First-principles data

Within DFT (LDA), TiMo (Cmmm) (+1% uniaxial strain along [010]) (remark: without LO-TO splitting) is found to have a highest zone-center phonon frequency of 244 cm-1.
Within DFT-PBE, orthorhombic BaO3Ti (+1.5% biaxial strain in the (001) plane) (remark: without LO-TO splitting) is found to have a highest zone-center phonon frequency of 545 cm-1. In experiments on unstrained BaO3Ti (Amm2), the highest zone-centre phonon is 532 cm⁻¹ (Raman scattering).
Within r2SCAN0, ordered Mg0.75Zn0.25S (Pm-3m) (-2.25% biaxial strain in the (001) plane) (remark: doubtful: the step to a band edge, which was taken from another method's bands, may not hold here) is found to have a calculated smallest direct gap of 2.396 eV.
Within DFT-PBEsol, wurtzite SZn (P63mc) (+1.5% uniaxial strain along [0001]) is found to have a mean transverse strain of -0.363 %.
Within MACE-MPA-0 (machine-learned potential), As2Ga5InN4 (Cm) is found to have a volume of 15.8 Å³/atom.
half-Heusler NiSnTh was studied in DFT-r2SCAN, where its hole mass (harmonic mean over directions) equals 0.358 m_e.
Na5RbS6 (Amm2) (+1.5% biaxial strain in the (010) plane) was studied in DFT (LDA), where its lattice constant a equals 5.296 Å, its lattice constant b equals 13.15 Å, its lattice constant c equals 7.932 Å, its density equals 2.362 g/cm³, its mean distance to the nearest neighbour equals 2.493 Å and its shortest distance from S to its first shell of neighbours equals 2.117 Å.
Mo2NbSe8W (Pmm2) (-1.6% biaxial strain in the (010) plane) was studied in GFN1-xTB (tight binding), where its volume equals 18.4 Å³/atom.